[HSE] distorted-rutile NbO2 in I41/a: C33 = 409 GPa, C44 = 95.2 GPa, C66 = 61.6 GPa [experiment: C33 = 388 GPa (single crystal, 293 K), C44 = 94 GPa (low-temperature phase (distorted rutile), single crystal, low temperature), C66 = 57 GPa (single crystal, 293 K)]
[optB88-vdW] MoBr3 in Pmmn (remark: in its own antiferromagnetic order): net magnetic moment μ = 0.00 μ_B/atom
[BEEF-vdW, with its ensemble's spread] full-Heusler MnRu2Ge: E_form = -0.29 eV atom⁻¹
[LAK] A-La2O3: volume per atom = 17.0 Å3/atom [experiment: La2O3 (Ia-3): volume = 18.62 Å³/atom (diffraction)]
[rev-vdW-DF2] NaSb in P21/c: cell parameter a = 6.761 Å, cell parameter along the b axis = 6.340 Å, c lattice constant = 12.427 Å, β = 117.16 degrees [experiment: a = 6.8, b = 6.34, c = 12.48 Å (experimental cell quoted from Crystal Structures 1, on the paper's own axes)]
[r²SCAN] η-Sn4Au in Ccce: volume per atom = 25.5 Å3/atom [experiment: Sn4Au (Aea2): volume = 24.84 Å³/atom (diffraction)]
[HSE] chalcopyrite GaAgS2 in I-42d: cell parameter a = 5.770 Å, c lattice constant = 10.461 Å [experiment: a = 5.75 Å (chalcopyrite, 300 K)]
[AM05] dolomite CaMgC2O6: effective isotropic shear modulus μ = 44.3 GPa, isotropic modulus of elasticity E = 114 GPa, ν_iso = 0.287, C11 = 193 GPa, C12 = 65.0 GPa, C13 = 54.9 GPa [experiment: shear modulus = 45 GPa (dolomite, isotropic polycrystalline average), Young's modulus = 116.6 GPa (dolomite), Poisson's ratio = 0.292 (trigonal, 298 K, Hill average from measured single-crystal stiffnesses, ultrasonic pulse), C11 = 205 GPa (dolomite, 298 K), C12 = 71 GPa (ultrasonic), C13 = 57.4 GPa (ultrasonic)]
[r2SCANh] InAs, structure relaxed with r2SCAN+rVV10: calculated energy band gap = 0.55 eV [experiment: band gap = 0.36 eV (zincblende, 300 K, direct)]
[PBE0] MnGeP2 chalcopyrite: calculated minimum direct band gap = 3.07 eV
[r2SCAN+D4] Hg3Cs2S4 in Ibam: volume per atom = 29.6 Å3/atom [experiment: volume = 29.19 Å³/atom (293 K, diffraction)]
[r2SCAN+D3] Heusler AlVMn2: local spin moment on Mn = 3.23 Bohr magnetons, local spin moment on V = 1.96 Bohr magnetons [experiment: ordered moment = 1.5 μB (for Mn, give or take 0.3, by neutron diffraction), ordered moment = 0.9 μB (for V, by neutron diffraction)]